[DFT-PBEsol] dilead trioxide (#14), +2% strain applied along the [100] axis (remark: doubtful): static dielectric constant = 31.4 [experiment: unstrained Pb2O3 (P21/c): static permittivity = 15 (powder, 300 K, dielectric measurement)]
[DFT-PBEsol] Zn5Se3STe (#8), (001) biaxial strain, ε = -1% (remark: doubtful): static dielectric constant = 10.4
[DFT (r2SCAN)] HfTi2SiC4 (#156), (0001) biaxial strain, ε = +0.8% (remark: doubtful): static dielectric constant = 22.7
[DFT-PBEsol] InGaAl2P4 (I-4): static dielectric constant = 11.9